Computed values

BaYO3 (space group Imma) by SevenNet-l3i5 (machine-learned potential) => mean atomic volume 17.4 A^3/atom
Ti3Ta2Nb2N7 (space group R3m), external pressure of 12 GPa by DFT-PBE => mean atomic volume 9.9 A^3/atom
InBAsSb (space group Pmm2), external pressure of 3 GPa by DFT-r2SCAN => mean atomic volume 21.8 A^3/atom
K2RbScCl6 (space group Fm-3m) by LAK => mean atomic volume 33.3 A^3/atom
GeSiCSn (space group Cm), (001) in-plane biaxial strain of -1.5% by DFT (LDA) => mean atomic volume 17.2 A^3/atom
potassium hexachlorotungstate(IV) (space group Fm-3m) by PW91 => mean atomic volume 27.6 A^3/atom
ZnCd3S4 (space group P-43m), ordered variant in P-42m by DFT-PBE => mean atomic volume 24.5 A^3/atom
Ru2PtAg (space group P3m1), (0001) in-plane biaxial strain of -1.5% by DFT-r2SCAN => mean atomic volume 14.6 A^3/atom
hafnium monocarbide (space group P6_3mc), (0001) in-plane biaxial strain of -1% by revPBE => mean atomic volume 16.1 A^3/atom
Ba4OBr6 (space group P6_3mc) by DFT-PBE => mean atomic volume 35.1 A^3/atom
rock-salt CsH (space group Fm-3m) by rSCAN => mean atomic volume 32.3 A^3/atom; vs experiment: volume = 32.40 Å³/atom (diffraction)
α-germanium monoselenide (space group Pnma) by DFT (LDA) => mean atomic volume 21.2 A^3/atom; vs experiment: volume = 22.91 Å³/atom (diffraction)
Sr2BiTaO6 (space group P4/mmm), external pressure of 3 GPa by DFT-PBE => mean atomic volume 15.3 A^3/atom
PdCu3InBi (space group P-6m2), external pressure of 2 GPa by DFT-PBE => mean atomic volume 17.2 A^3/atom
Al4PSb3 (space group P-4m2) by PET-MAD-S 1.6 (machine-learned potential) => mean atomic volume 27.0 A^3/atom
tantalum tetratelluride (space group P4/mcc) by DFT-PBEsol => mean atomic volume 28.8 A^3/atom; vs experiment: TaTe4 (P4cc): volume = 28.89 Å³/atom (diffraction)
Sc2AlInN4 (space group Imma) by PET-OMat-S (machine-learned potential) => mean atomic volume 11.2 A^3/atom
platinum monogermanide (space group F-43m) by DFT-r2SCAN => mean atomic volume 21.5 A^3/atom; vs experiment: PtGe (Pnma): volume = 16.08 Å³/atom (diffraction)
HgZn3Se2Te2 (space group P3m1) by PET-OMAD-S (machine-learned potential) => mean atomic volume 26.7 A^3/atom
AlTaO4 (space group P-4m2) by PBE+U => mean atomic volume 10.1 A^3/atom; vs experiment: AlTaO4 (C2/m): volume = 11.73 Å³/atom (diffraction)
YNb (space group P-6m2) by DFT-PBE => mean atomic volume 23.6 A^3/atom
AlBN2 (space group R3m) by PET-MAD-S 1.6+D3(BJ) (machine-learned potential) => mean atomic volume 8.1 A^3/atom
Pb3ZrTi2O9 (space group Pm) by DFT (LDA) => mean atomic volume 12.7 A^3/atom
layered LiNiO2 (space group R-3m), +1.5% biaxial strain in the (0001) plane by PET-OMat-S (machine-learned potential) => mean atomic volume 8.9 A^3/atom